{"formula": "rutile SnO2", "sg": "P42/mnm, tetragonal", "xc": "r²SCAN", "atomic volume [Å3/atom]": 12.1, "experimental value": "volume 11.92 Å³/atom (diffraction)"}
{"formula": "chalcopyrite CuGaTe2", "sg": "I-42d, tetragonal", "xc": "GGA-PBEsol", "effective mass of electrons [m_e]": 0.04}
{"formula": "LaRh2Si2O", "sg": "I4/mmm, tetragonal", "xc": "r²SCAN", "atomic volume [Å3/atom]": 16.0}
{"formula": "lanthanum palladium gallium nitride (LaPdGaN)", "sg": "P4/nmm, tetragonal", "xc": "PBEsol+DMFT", "maximum dynamically screened moment of a d shell in the paramagnetic state [μB]": 0.016, "largest instantaneous d-shell moment m_inst [μB]": 0.728, "quasiparticle mass renormalization": 1.009}
{"formula": "wurtzite-derived Zn2PN3", "xc": "HSE06", "effective mass of electrons [m_e]": 0.34}
{"formula": "barium lanthanum copper sulfide (BaLaCuS3)", "sg": "P21/m, monoclinic", "xc": "PET-MAD-S 1.6 (machine-learned potential)", "Hill shear modulus [GPa]": 26.99, "polycrystalline Young's modulus (Hill) [GPa]": 68.66, "Voigt-Reuss-Hill Poisson ratio ν_VRH": 0.272, "polycrystalline longitudinal sound velocity [km s⁻¹]": 4.343, "transverse wave speed cT in a polycrystalline solid [km s⁻¹]": 2.431, "θD from elastic constants [K]": 270.5}
{"formula": "Ag2SiTeSe2", "sg": "Cmc21", "xc": "GGA-PBEsol", "E_form [eV/atom]": -0.15}
{"formula": "cadmium zinc sulfide (CdZn5S6)", "sg": "R3, rhombohedral", "xc": "r²SCAN", "atomic volume [Å3/atom]": 20.5}